DFT results

GeBi2Te4, sheet, +1.6% biaxial strain in its plane by DFT-PBEsol (remark: doubtful) -> ionization potential (IP) 5.32 eV
Cd2Zn5O7 in R3m by MACE-MPA-0 (machine-learned potential) -> Hill-averaged shear modulus GH 31.25 GPa, Young's modulus (Voigt–Reuss–Hill average) 85.72 GPa, C11 162.9 GPa, C12 82.28 GPa, C13 79.34 GPa, C33 198.3 GPa
orthorhombic RbAuSe in Cmcm, orthorhombic, +1.5% (001) biaxial strain by DFT-PBEsol -> cell volume per atom 32.5 Å3/atom [experiment: unstrained RbAuSe (Cmcm): volume 31.76 Å³/atom (diffraction)]
monoclinic ordered Hf0.5Zr0.5O2 in Pc, monoclinic, +0.5% (010) biaxial strain by DFT-r2SCAN -> a 5.160 Å, b-axis length 5.181 Å, c lattice constant 5.339 Å, volumetric mass density 7.871 g/cm^3, ⟨dNN⟩ 2.079 Å, shortest Zr–neighbor distance in the first coordination shell 2.046 Å